Simulation summary

When a two-dimensional structure of GaS is calculated with DFT (PBEsol), the electron affinity χ is 3.7 eV.
We ran DFT-LDA on rock-salt InSb and found that its average volume per atom is 27 Å³/atom. Measurements on InSb (F-43m) find a volume of 33.98 Å³/atom (diffraction).